Simulation summary

Within PET-OMAD-S+D3(BJ) (machine-learned potential), trigonal ScInTe3 (No. 156) is found to have a volume of 31.2 Å³/atom.
trigonal Na2PtC2 (No. 164) was studied in PBE, where its volume equals 18.8 Å³/atom.
hexagonal TaZrN2 (No. 187) was studied in PET-OMat-S (machine-learned potential), where its volume equals 11.6 Å³/atom.
Within PBE, hexagonal Cr4AlC3 (No. 194) is found to have a volume of 10.0 Å³/atom.
B11 TiAg (P4/nmm) was studied in PBEsol, where its volume equals 16.6 Å³/atom. In experiments on TiAg (P4/mmm), the volume is 17.17 Å³/atom (diffraction).
Within MACE-MPA-0+D3(BJ) (machine-learned potential), tetragonal Sr2BiVO6 (No. 87) is found to have a volume of 14.0 Å³/atom.
Within PBE, orthorhombic ScSn2TaO6 (No. 25) is found to have a volume of 14.4 Å³/atom.
Within vdW-DF-C09, tetragonal Cs2ScAgCl6 (No. 123) (P4/mmm atomic arrangement with 33% mixed pairs) is found to have a volume of 27.1 Å³/atom.
Within PBEsol, WZ indium(III) arsenide (external pressure of 3 GPa) is found to have a volume of 26.8 Å³/atom. As measured, InAs (F-43m) at ambient pressure has a volume of 27.79 Å³/atom (diffraction).
Within LDA, trigonal TiSi3C4 (No. 156) (-1.5% uniaxial strain parallel to [11-20]) is found to have a volume of 10.7 Å³/atom.
Cs2Pb2Cl3I3 (Pmmm) was studied in PBE, where its volume equals 45.3 Å³/atom.
Within PET-OMat-S (machine-learned potential), orthorhombic PdCuSnBi (No. 25) is found to have a volume of 21.4 Å³/atom.
Within PBE, rock-salt sodium hydride ((001)-plane biaxial strain: -1%) is found to have a volume of 14.0 Å³/atom. In experiments on unstrained NaH (Fm-3m), the volume is 14.53 Å³/atom (diffraction).
rhombohedral LuAgNF (No. 160) was studied in PET-MAD-S 1.6+D3(BJ) (machine-learned potential), where its volume equals 14.5 Å³/atom.
Within PBE, cubic dicalcium iron hexahydride (Ca2FeH6) (No. 225) is found to have a volume of 9.6 Å³/atom.
Within SevenNet-0 (machine-learned potential), orthorhombic FeCoPdNi (No. 47) is found to have a volume of 12.3 Å³/atom.
cubic lithia (Li2O) (No. 225) ((110)-plane biaxial strain: +1.2%) was studied in r²SCAN, where its volume equals 8.0 Å³/atom. In the lab, unstrained Li2O (Fm-3m) shows a volume of 8.23 Å³/atom (diffraction).
GaAlSb2 (P-4m2) was studied in PW91, where its volume equals 29.9 Å³/atom.
CuPt-ordered GaP0.5As0.5 (No. 160) ((11-20)-plane biaxial strain: +1.5%) was studied in GFN1-xTB (tight binding), where its volume equals 23.7 Å³/atom.
PbSi3C2Ge2 (P3m1) was studied in GFN1-xTB (tight binding), where its volume equals 17.0 Å³/atom.
Within PBEsol, NbV2C2Sn (Imm2) (at 3 GPa) is found to have a volume of 14.8 Å³/atom.
Within PET-OMat-S (machine-learned potential), rhombohedral InGa4As2Sb3 (No. 160) is found to have a volume of 28.7 Å³/atom.
orthorhombic C2Si3 (No. 44) was studied in optB88-vdW (remark: doubtful: it relaxed to a cell whose proportions differ from the given one's by over 8%), where its volume equals 12.4 Å³/atom.
Within CHGNet 0.3.0 (machine-learned potential), E-phase TiNiSi ((001)-plane biaxial strain: -1%) is found to have a volume of 13.2 Å³/atom. Measurements on unstrained TiNiSi (Pnma) find a volume of 13.19 Å³/atom (diffraction).